When PbZr (space group Cmcm) is calculated with HSE12s (remark: without LO-TO splitting), the highest phonon wavenumber at q = 0 (without LO–TO splitting) is 190 1/cm.
We ran PBEsol on Sr2La2O2Te3 (space group C2/m) (remark: without LO-TO splitting) and found that its highest phonon wavenumber at q = 0 (without LO–TO splitting) is 527 1/cm.
When Ru₂MnHf (space group P4/mmm) (on the lattice of NbMnRu2) is calculated with HSE06 (remark: without LO-TO splitting), the highest phonon wavenumber at q = 0 (without LO–TO splitting) is 271 1/cm.
When VSrF₆ (space group R3̄m) is calculated with HSE06 (remark: without LO-TO splitting), the highest phonon wavenumber at q = 0 (without LO–TO splitting) is 644 1/cm.
When HfMgBaSe₄ (space group P4/nbm) is calculated with r²SCAN (remark: without LO-TO splitting), the highest phonon wavenumber at q = 0 (without LO–TO splitting) is 323 1/cm.
When Au₄Hf (space group I4/m) is calculated with LDA (remark: without LO-TO splitting), the highest phonon wavenumber at q = 0 (without LO–TO splitting) is 163 1/cm.
When Cu₃SrBaO₅ (space group Amm2) (-3% biaxial strain in the (001) plane, other dimensions held) is calculated with PBEsol (remark: without LO-TO splitting), the highest phonon wavenumber at q = 0 (without LO–TO splitting) is 614 1/cm.
When ScCa₂O₃Cl (space group P4/nmm) (on the lattice of Sr2ScO3Cl) is calculated with r²SCAN (remark: without LO-TO splitting), the highest phonon wavenumber at q = 0 (without LO–TO splitting) is 698 1/cm.
We ran PET-MAD-S 1.6 (machine-learned potential) on Zn₂CdMgO₄ (space group R3m) (remark: without LO-TO splitting) and found that its highest phonon wavenumber at q = 0 (without LO–TO splitting) is 620 1/cm.
When B2 NiAl (space group Pm-3m) (+1% uniaxial strain along [110]) is calculated with PBEsol (remark: without LO-TO splitting), the highest phonon wavenumber at q = 0 (without LO–TO splitting) is 307 1/cm.
When Ru₂ZrGe (space group P4/mmm) is calculated with PBEsol (remark: without LO-TO splitting), the highest phonon wavenumber at q = 0 (without LO–TO splitting) is 248 1/cm.
We ran PBEsol on Ga₄In₂PAs₅ (space group Pmm2) (-3.6% uniaxial strain along [001]) (remark: without LO-TO splitting) and found that its highest phonon wavenumber at q = 0 (without LO–TO splitting) is 359 1/cm.
We ran r²SCAN+D3(BJ) on NbS2 (space group R3m) (on the lattice of NbSe2) (remark: without LO-TO splitting) and found that its highest phonon wavenumber at q = 0 (without LO–TO splitting) is 375 1/cm. In experiments on unstrained NbS2 (3-layer polytype, R3m), the highest zone-centre phonon is 450 cm⁻¹ (Raman spectroscopy).
We ran PBEsol on Mo₃V₄Hf (space group P4/mmm) (remark: without LO-TO splitting) and found that its highest phonon wavenumber at q = 0 (without LO–TO splitting) is 272 1/cm.
We ran MACE-MPA-0 (machine-learned potential) on Ag₂O₃ (silver(III) oxide) (space group Fdd2) (remark: without LO-TO splitting) and found that its highest phonon wavenumber at q = 0 (without LO–TO splitting) is 477 1/cm.
We ran PET-OMat-S (machine-learned potential) on PdTa (space group P4/nmm) (remark: without LO-TO splitting) and found that its highest phonon wavenumber at q = 0 (without LO–TO splitting) is 193 1/cm.
We ran PBEsol on NbWGe2Si2 (space group Cmmm) (remark: without LO-TO splitting) and found that its highest phonon wavenumber at q = 0 (without LO–TO splitting) is 363 1/cm.
When Sn₂RbCsO₃ (space group C2) is calculated with PBEsol (remark: without LO-TO splitting), the highest phonon wavenumber at q = 0 (without LO–TO splitting) is 640 1/cm.
We ran r²SCAN on Ga₂HgPdLa (space group I4̄m2) (remark: without LO-TO splitting) and found that its highest phonon wavenumber at q = 0 (without LO–TO splitting) is 218 1/cm.
When full-Heusler Pd₂MnGe is calculated with optPBE-vdW (remark: without LO-TO splitting), the highest phonon wavenumber at q = 0 (without LO–TO splitting) is 188 1/cm.
When Co2PtNi (space group I4/mmm) (-3% biaxial strain in the (100) plane) is calculated with PBEsol (remark: without LO-TO splitting), the highest phonon wavenumber at q = 0 (without LO–TO splitting) is 272 1/cm.
When Nb₅Zr₂ (space group R3̄m) is calculated with r²SCAN (remark: without LO-TO splitting), the highest phonon wavenumber at q = 0 (without LO–TO splitting) is 184 1/cm.
When MoW₂TaP₄ (space group P3m1) is calculated with PET-OMAD-S (machine-learned potential) (remark: without LO-TO splitting), the highest phonon wavenumber at q = 0 (without LO–TO splitting) is 439 1/cm.
We ran r²SCAN on AlFeGe (space group P4/nmm) (+6.75% shear strain between [110] and [001]) (remark: without LO-TO splitting) and found that its highest phonon wavenumber at q = 0 (without LO–TO splitting) is 367 1/cm.